First-principles data

Within DFT (PBEsol), Cd6 S1 Se2 Te3 (P31m) is found to have a polycrystalline transverse sound velocity of 1.582 km/s and a θD^el of 169.9 K. tetragonal SrTiO3 was studied in DFT (PBEsol) (remark: doubtful: it includes the strain energy of another functional's geometry), where its ΔEf equals -3.4 eV/atom. Experiment gives SrTiO3 (Pm-3m) a formation enthalpy of -1671 kJ/mol, or -3.463 eV/atom (298 K, Kubaschewski's thermochemical tables).